PBEsol run on Ga (Cmce), +1% uniaxial strain along [010] finished: unit cell dimension a = 4.534 Å, b = 7.709 Å, unit-cell parameter c = 4.470 Å, D_calc = 5.929 g/cc, average distance from each atom to its closest neighbor = 2.502 Å, shortest center-to-vertex distance in the Ga coordination polyhedron = 2.502 Å [measured: Ga (A11, Cmce): a = 4.52 Å (293 K, on the paper's own axes); unstrained Ga (face-centred orthorhombic, Cmce): density = 5.91 g/cm³ (293 K)]
SevenNet-l3i5 (machine-learned potential) run on Cu2FeSnSe4 (CFTSe) (I-42m) finished: heat of formation = -0.27 eV per atom [measured: formation enthalpy = -254 kJ/mol (298.15 K, calorimetry of direct synthesis from the elements)]